Compound	Space group	System	experiment	Theory	Remark	Result
ordered In₀.₅Ga₀.₅N	P3m1	under uniaxial strain of +2.4% in the [0001] direction	-	DFT-PBEsol	-	total energy per atom referenced to zero strain 6.185 meV atom⁻¹; uniaxial stress (+ tensile, − compressive) 6.370 GPa
defect chalcopyrite CdIn₂Te₄	I-4	under uniaxial strain of +1.6% in the [001] direction	unstrained CdIn2Te4 (I-4): band gap 1.15 eV (293 K, indirect, unpolarized, optical absorption)	DFT (LDA)	-	computed bandgap 0.71 eV
Mg₃Sb₂	Pn-3m	-	Mg3Sb2 (P-3m1): volume 26.18 Å³/atom (diffraction)	PW91	-	V/N 30.1 A^3/atom
BiSbSe3	-	sheet	-	DFT-PBEsol	-	IP 5.62 eV
ordered WReS₀.₅Se₃.₅	Pm	under uniaxial strain of +2.4% in the [100] direction	-	r²SCAN+D3(BJ)	-	density of electronic states g(E) within roughly 0.4 eV on either side of the Fermi level 0.363 states/eV per atom; total energy per atom referenced to zero strain 4.713 meV atom⁻¹; uniaxial stress (+ tensile, − compressive) 3.218 GPa
InGaScAlO6	Cm	at 5 GPa	-	DFT-PBE	-	V/N 11.8 A^3/atom
Sr6SnPbO2	P4/mmm	P4/mmm order with 33% unlike pairs	-	PBE0	doubtful: it includes the strain energy of another functional's geometry	E − E(Fm-3m ordering) -0.673 meV atom⁻¹
In3P2Sb	I-4m2	-	-	WC	-	enthalpy of formation -0.11 eV/atom
anatase TiO2	I41/amd	+2% biaxial strain in the (001) plane	-	DFT-PBEsol	-	lowest zone-center optical phonon frequency (negative if imaginary) 99.70 cm^-1
FePt	R-3m	-	FePt (tetraferroplatinum, P4/mmm): density 15.07 g/cm³	DFT-PBEsol	-	density 15.40 g/cm^3; avg. NN distance rNN 2.659 angstrom; lattice parameter a 2.690 angstrom; unit cell dimension c 12.95 angstrom; avg. NN distance at the Pt site (12 neighbors) 2.674 angstrom
K₃IBr₂	P-3m1	-	-	hybrid DFT (HSE06)	-	computed direct gap Eg,dir 4.652 eV
anti-Ruddlesden–Popper Ba₄As₂O	-	under biaxial strain of +1.6% in the (100) plane	unstrained Ba4As2O (I4/mmm): c = 17.336 Å	DFT-PBEsol	-	unit cell dimension c 17.41 angstrom; density 5.094 g/cm^3; avg. NN distance rNN 2.918 angstrom; shortest O–neighbor distance in the first coordination shell 2.559 angstrom; first-shell O bond distance (max.) 2.617 angstrom; εzz (z normal to the (100) plane) -0.683 %
sulvanite Cu₃NbS₄	P-43m	under uniaxial strain of +1% in the [001] direction	unstrained Cu3NbS4 (P-43m): volume 20.80 Å³/atom (294 K, diffraction)	DFT-PBEsol	-	V/N 20.2 A^3/atom
VSnS4	C2/m	-	-	DFT (LDA)	-	density of electronic states g(E) within roughly 0.2 eV on either side of the Fermi level 0.531 states/eV per atom; largest on-site spin moment 0.000 μB
Mn₃Ni₃AsP₂	P-6	-	-	PET-OMat-S (machine-learned potential)	-	V/N 11.9 A^3/atom
CoAu₂Cu	C2/m	strained +2.25% in shear between [100] and [010]	-	EAM (force field)	-	total energy per atom referenced to zero strain 0.717 meV atom⁻¹; shear stress 0.710 GPa
ordered Cd₃SnSe₃.₅Te₀.₅	Pm	-	-	DFT (LDA)	-	V/N 23.3 A^3/atom
ZrPt₂SnS₈	P2	-	-	rev-vdW-DF2	-	avg. NN distance at the Pt site (6 neighbors) 2.415 angstrom
Ta₂VMoP₄	Pm	under uniaxial strain of +2% in the [010] direction	-	DFT-PBE	-	density of electronic states g(E) within roughly 0.2 eV on either side of the Fermi level 0.410 states/eV per atom; total energy per atom referenced to zero strain 3.513 meV atom⁻¹; uniaxial stress (+ tensile, − compressive) 3.593 GPa
Pb2F2ClBr	P4mm	-	-	DFT-PBEsol	-	CBM effective mass 0.44 m0
Cs₂NaInI₆	P4/mmm	at p = 1 GPa	-	DFT-PBEsol	-	relative change in volume ΔV/V0 -6.015 %
BaSnTi₂O₆	P4mm	-	-	DFT-PBE	-	enthalpy of formation -2.64 eV/atom
Ba₂MgF₆	P-3m1	-	-	BLYP+D3(BJ)	-	CBM effective mass 0.49 m0
rock-salt InN	-	under biaxial strain of -0.75% in the (001) plane	-	DFT-PBEsol	-	total energy per atom referenced to zero strain 1.543 meV atom⁻¹; average in-plane stress (tensile positive) -2.411 GPa
NaScF₄	P-6	under biaxial strain of +2% in the (11-20) plane	-	DFT (r2SCAN)	doubtful	CBM effective mass 7.68 m0
W₂MoReS₈	Pmm2	-	-	PBE+D3(BJ)	-	lattice parameter a 3.138 angstrom; lattice parameter b 12.11 angstrom; unit cell dimension c 5.461 angstrom; density 7.253 g/cm^3; avg. NN distance rNN 2.395 angstrom; shortest Re–neighbor distance in the first coordination shell 2.367 angstrom
Ag₃In₃Sn₂	Pmm2	-	-	DFT (r2SCAN)	-	first-shell Ag bond distance (max.) 3.362 angstrom
β-Cr₂N	P-31m	under biaxial strain of +0.75% in the (0001) plane	-	r²SCAN+rVV10	-	density of electronic states g(E) within roughly 0.2 eV on either side of the Fermi level 0.957 states/eV per atom
Pt2GeSi	Pmn21	-	-	MS2	-	density of electronic states g(E) within roughly 0.2 eV on either side of the Fermi level 0.229 states/eV per atom
ordered Cd₀.₅Zn₀.₅O	P3m1	under biaxial strain of -2.25% in the (0001) plane	-	PET-OMAD-S+D3(BJ) (machine-learned potential)	-	V/N 13.2 A^3/atom
CaAuAs	P63/mmc	-	-	PBE0	-	computed direct gap Eg,dir 0.493 eV
In₂O₃	R-3	-	-	DFT-PBEsol	doubtful	hole effective mass (harmonic mean over directions) 1.835 m0